When LiFe2SbO6 (Pmn21) is calculated with r2SCAN+U, the calculated electronic band gap is 2.76 eV.

When Co<sub>7</sub>Ge<sub>6</sub>Tb<sub>4</sub> (Im-3m) is calculated with PBE, the density is 9.11 g/cc and the total DOS at the Fermi energy is 0.74 per eV per atom.

Experimentally, Hg3Te4Tl2 (C2/c) has an optical gap of 0.9 eV (at an unstated temperature). When Hg<sub>3</sub>Te<sub>4</sub>Tl<sub>2</sub> (C2/c) is calculated with HSE06, the calculated lowest direct bandgap is 1.31 eV.

When Ru2CuBe3 (P-3m1) is calculated with r2SCAN, the magnetic moment is 0.00 μB per atom.

When Co<sub>5</sub>LuPd<sub>4</sub> (I4/mmm) (double counting: fixed, kelvin: 600) is calculated with PBEsol+DMFT at 600 K with a fixed double counting, paramagnetic, the energy gap from paramagnetic DMFT is 0.0 eV.

When CN<sub>2</sub>OTh (C2/m) is calculated with r2SCAN, the E<sub>form</sub> is -1.74 eV per atom.

We ran r2SCAN+rVV10 on CsCuH<sub>3</sub>O<sub>3</sub> (Cmcm) and found that its E<sub>form</sub> is -1.13 eV per atom.

We ran HSE06 on LiS<sub>2</sub>Ta (P-6m2) and found that its calculated electronic band gap is 0.83 eV.

When CuHfKTe<sub>3</sub> (Cmcm) is calculated with r2SCAN, the atomic volume is 29.5 Å³ per atom.

We ran r2SCAN on AsHLaRu (P4/nmm) and found that its density is 7.67 g/cc, its E<sub>coh</sub> is 4.78 eV per atom and its total DOS at the Fermi energy is 0.468 per eV per atom.

We ran r2SCAN on GaIrLa (P-62m) (non-spin-polarized) and found that its atomic volume is 20.9 Å³ per atom.

When CsLiHgSe2 (I-4m2) is calculated with r2SCAN+rVV10, the E<sub>form</sub> is -1.06 eV per atom.

We ran r2SCAN on AlOsO4 (P2/c) and found that its density is 8.00 g/cc and its E<sub>coh</sub> is 5.81 eV per atom.

Measurements on Fe2CrO4 (spinel, Fd-3m) find a saturation moment per atom of 0.343 μB (4 K). We ran r2SCAN+U on Fe2CrO4 (P-4m2) (remark: the magnetic order is undecided) and found that its maximum on-site magnetic moment is 3.99 μ_B and its spontaneous magnetization is 0.15 T.

We ran r2SCANh on BO<sub>3</sub>Tl (Pnma) and found that its calculated lowest direct bandgap is 1.18 eV, its density is 8.08 g/cc and its formation energy ΔE<sub>cp</sub> relative to the most competing phases is 172 meV atom⁻¹.

We ran r2SCAN on BMnSi (Cmcm) (non-spin-polarized) and found that its atomic volume is 9.2 Å³ per atom.

We ran r2SCAN+rVV10 on CsHO<sub>3</sub>Si (Cc) and found that its atomic volume is 15.0 Å³ per atom.

When CrF<sub>6</sub>KNi (F-43m) (start: HSE06) is calculated with G0W0 from HSE06, the E<sub>g</sub> (G0W0/HSE06) is 7.53 eV, the minimum spin-conserving direct band gap (HSE06+G0W0) is 7.54 eV, the CBM spin splitting ΔE<sub>CBM</sub> (G₀W₀/HSE06) is 0.87 eV and the energy separation between spin-up and spin-down valence band maxima from one-shot GW on HSE06 is 0.17 eV.

When Fe<sub>3</sub>SiTa<sub>2</sub> (P6<sub>3</sub>/mmc) is calculated with r2SCAN, the E<sub>form</sub> is -0.37 eV per atom.

We ran HSE06 on F<sub>4</sub>HgRb (Cmmm) and found that its calculated lowest direct bandgap is 2.30 eV and its density is 5.30 g/cc.

When RbLiMgO2 (C2/m) is calculated with r2SCAN, the magnetic moment is 0.00 μB per atom.

In the lab, VO(OH) (montroseite, Pnma) shows a density of 4 g/cm³. We ran r2SCAN+U+rVV10 on VO(OH) (Cmc21) and found that its density is 3.78 g/cc and its formation energy ΔE<sub>cp</sub> relative to the most competing phases is 16 meV atom⁻¹.

We ran r2SCAN+U on Mn<sub>4</sub>O<sub>9</sub>Ra<sub>3</sub> (P-6m2) and found that its density is 7.71 g/cc and its formation energy ΔE<sub>cp</sub> relative to the most competing phases is 70 meV atom⁻¹.

We ran r2SCAN on Ba<sub>3</sub>O<sub>5</sub>S<sub>2</sub>Sn<sub>2</sub> (I4/mmm) and found that its magnetic moment is 0.00 μB per atom.

When Li<sub>2</sub>O<sub>3</sub>Th (Cmmm) is calculated with r2SCAN, the atomic volume is 13.6 Å³ per atom.

We ran PBE on As<sub>4</sub>CaRh<sub>6</sub> (P-6m2) and found that its modulus of rigidity (G) is 61 GPa and its Young's modulus of elasticity is 163 GPa.

When PtSnY (P4/nmm) is calculated with r2SCAN, the magnetic moment is 0.00 μB per atom.

When beryllium arsenide (P4<sub>2</sub>/nmc) is calculated with diffusion Monte Carlo on cohesion (with LDA's fixed nodes, against r2SCAN+rVV10), the diffusion Monte Carlo correction to the cohesive energy is -0.44 eV per atom.

We ran HSE06 on Br<sub>2</sub>I<sub>2</sub>Nb (Immm) and found that its calculated electronic band gap is 1.74 eV.

We ran r2SCAN on Ba2SrSi3O9 (P-1) and found that its E<sub>form</sub> is -3.24 eV per atom.

We ran r2SCAN+U on LiMgZnVO4 (P41) and found that its atomic volume is 9.2 Å³ per atom.

In the lab, Al2O5Si (andalusite, Pnnm) shows a density of 3.2 g/cm³. We ran r2SCAN on Al<sub>2</sub>O<sub>5</sub>Si (P2<sub>1</sub>/m) and found that its density is 3.07 g/cc, its formation energy ΔE<sub>cp</sub> relative to the most competing phases is 12 meV atom⁻¹ and its E<sub>coh</sub> is 6.45 eV per atom.